Calculated properties

formula, space group, system, lab value, method, remark, theoretical band gap [eV]
Al4Te2SeS, "P3m1, No. 156", -, -, PBEsol0, -, 2.25
GaAl4P5, "Imm2, No. 44", -, -, PBE0@PBE, -, 2.90
ilmenite ZnSnO3, -, -, "band gap = 3.7 eV (powder, optical absorption)", HSE, -, 2.98
BaHfS3, "P4mm, No. 99", -, -, TPSS, -, 0.74
Cu4NH, "P-43m, No. 215", +1.2% biaxial strain in the (001) plane, -, mBJ, doubtful: so small a gap may close between the k-points, 0.05
InS, -, "sheet, on the lattice of InSe", -, GGA-PBE, -, 1.28
CoCuC2, "Amm2, No. 38", at 3 GPa, -, r²SCAN, -, 0.00
TiPtS4, "P2/m, No. 10", at 4.5 GPa, -, revTPSS, -, 0.00
HfSnO4, "R-3m, No. 166", at 20 GPa, -, HSE06@PBE, -, 4.66
InGaAlN3, "P3m1, No. 156", +1.5% biaxial strain in the (11-20) plane, -, GW (G₀W₀@PBE), -, 1.83
Cd3ZnBr8, -, "2D form, on the lattice of Cd3ZnCl8", -, RPBE, -, 3.62
WMoS4, "P-6m2, No. 187", at 4.5 GPa, "WMoS4 (alloy, P63/mmc) at ambient pressure: band gap = 1.4 eV (photoluminescence at ambient conditions)", GW (G₀W₀@PBE), -, 1.02
InAl3As4, P-43m, +1.5% uniaxial strain along [001], -, GW (G₀W₀@PBE), -, 1.79
beta-BaZrP2O8, -, -, -, HSE06@PBE, -, 6.06
SnReS4, "P-6m2, No. 187", -, -, GGA-PBEsol, -, 0.00
Pb2SSe, "P4/mmm, No. 123", -, "PbS0.5Se0.5 (alloy, Fm-3m): band gap = 0.33 eV (300 K)", HSE06@PBE, -, 0.47